Simulation summary

Crystal; Symmetry; Case; experimental value; Theory; Calculated band gap [eV]
AcCsSe₂; No. 194; +1.6% biaxial strain in (112̄0), no Poisson relaxation; -; hybrid DFT (HSE06); 3.32
Ta₂HfC₂; No. 71; -; -; HSEsol; 0.00
Sn₂GeSi; No. 5; under uniaxial strain of -1.2% in the [100] direction; -; DFT (r2SCAN); 0.18
scheelite-type SrMoO4; I41/a; -; -; r2SCANh; 4.97
IrHf₂; No. 139; -; -; DFT (r2SCAN); 0.00
Ga₃InN₃As; No. 8; -; -; MS-B86bl; 0.00
KNa₄I₅; No. 71; -; -; evGW0@r2SCAN; 6.15
delafossite AgInO2; R-3m; +1.2% uniaxial strain along [1-100]; unstrained AgInO2 (3-layer polytype, R-3m): band gap 2.1 eV (powder, diffuse reflectance); hybrid DFT (HSE06); 1.61
ScAlO3; Pm-3m; -; -; AM05; 1.48
MnSe; No. 119; -; MnSe (NaCl type, Fm-3m): band gap 2.5 eV; hybrid DFT (HSE06); 3.12
Ag₅Sr; No. 216; at 1.5 gigapascals; -; hybrid DFT (HSE06); 0.00
Li2H6PtO6; P-3; -2.25% biaxial strain in the (0001) plane, other dimensions held; -; B1WC; 4.37
Au₂ScMg; No. 225; -; -; HSE12; 0.00
CdSn2Se2Te; P3m1; +1.5% biaxial strain in the (0001) plane; -; DFT (PBEsol); 0.00
Al3As2Bi; P3m1; -; -; hybrid DFT (HSE06); 0.61
Ta₂SiP; No. 99; -; -; hybrid DFT (HSE06); 0.00
BiGaO3; Pcca; -0.75% biaxial strain in the (010) plane; -; B1WC; 3.07
Ag₂InAu; No. 123; -; -; MS2; 0.00
Ag₃Hg₂; No. 12; -; -; HSE12s; 0.00
Pd₂CaAsP₃; No. 44; +2.4% biaxial strain in (001), no Poisson relaxation; -; DFT (PBEsol); 0.00
InPdHfLi; No. 216; -; -; SCAN; 0.70
Ca₃Sr₅N₄Se; No. 8; -; -; DD-RSH-CAM; 0.79
GaN; No. 36; -; GaN (adamantine): band gap 3.4 eV (300 K); hybrid DFT (HSE06); 3.19
Zr₂HfLi₃Se₆; No. 162; -; -; DFT (PBEsol); 0.00